Simulation summary

## orthorhombic Ga2AlPAs2(010) surface (Imm2), 5.9 Å film
DFT (PBEsol) results
theoretical smallest direct gap: 0.628 eV

## InGa5N6 (P31m), (10-10) surface, 9.7 Å film
HSE06@PBE results
theoretical smallest direct gap: 2.654 eV

## rhombohedral Na3YCl6(11-20) surface (R-3), 3.5 Å film
r2SCAN meta-GGA results
theoretical smallest direct gap: 5.362 eV

## CdZnSe2 (R3m), (11-20) surface, 6.2 Å film
PBEsol+D3(BJ) results
theoretical smallest direct gap: 1.851 eV
measured: bulk CdZnSe2 (alloy, F-43m): band gap 2.1 eV (experimental value quoted from Adachi's 2009 compilation)

## BP (P63/mmc), sheet, 3 layers
vdW-DF-C09 results
remark: doubtful: the gap is so narrow that the bands may be crossed or inverted
theoretical smallest direct gap: 0.041 eV
measured: BP (F-43m): smallest direct gap 4.25 eV (film, photo- and electroreflectance)

## rhombohedral ordered ZrPtGe0.5Si0.5 (R3m)
HSE06@PBE results
theoretical smallest direct gap: 2.055 eV

## InP, (110) film, about 8 Å thick
PBE0@PBE results
theoretical smallest direct gap: 2.648 eV

## α-LiSiNO(100) surface, 10.5 Å film
DFT (PBEsol) results
theoretical smallest direct gap: 3.615 eV

## wurtzite HgS(10-10) surface, 14.4 Å film
HSE06 hybrid DFT results
theoretical smallest direct gap: 0.946 eV
measured: bulk HgS (P3221): band gap 2.0 eV

## trigonal ordered CdS0.5Se0.5(11-20) surface (P3m1), 10.5 Å film
HSE06 hybrid DFT results
theoretical smallest direct gap: 2.518 eV

## monoclinic ordered Mg0.25Zn0.75O (Cm)
DFT (PBE) results
theoretical smallest direct gap: 1.261 eV
measured: Mg0.25Zn0.75O (alloy, wurtzite, P63mc): band gap 3.8 eV (film, 300 K, optical absorption)

## monoclinic NaOH
HSE06@PBE results
theoretical smallest direct gap: 4.826 eV

## B1 MgO(110) surface, 6.0 Å film
HSE06@PBE results
theoretical smallest direct gap: 3.604 eV
measured: bulk MgO (Fm-3m): band gap 8.0 eV (probably optical gap)

## tetragonal BaClBr(100) surface (P4/nmm), 12.3 Å film
PBE0@PBE results
theoretical smallest direct gap: 6.720 eV

## delta-ZnCl2(100) surface, 12.8 Å film
DFT (PBE) results
theoretical smallest direct gap: 3.277 eV

## β-GaSe, two-dimensional crystal, 1 layer
HSE06@PBE results
theoretical smallest direct gap: 2.969 eV
measured: bulk GaSe (P63/mmc): smallest direct gap 1.97 eV (powder, diffuse reflectance)